Computed values

Zn2GeSiN4 (space group Pc), -1.2% [001] uniaxial strain by PET-MAD-S 1.6 (machine-learned potential) → volume per atom 10.7 Å^3/atom
open-framework Si (Si24), biaxial ε∥ = -1.5%, (001) plane by DFT-PBE → volume per atom 21.6 Å^3/atom [expt.: unstrained Si (Fd-3m): volume 20.02 Å³/atom (300 K, diffraction)]
pre-perovskite TiPbO3 (space group I4/m), biaxial ε∥ = -2.25%, (110) plane by DFT-PBE (remark: doubtful) → harmonic average of the effective mass of holes over crystal directions 1.302 m_e
3C-AlN by DFT-PBEsol (remark: without LO-TO splitting) → ω_max(Γ) 657 cm^-1 [expt.: AlN (F-43m): highest zone-centre phonon 646 cm⁻¹ (film, infrared spectroscopic ellipsometry)]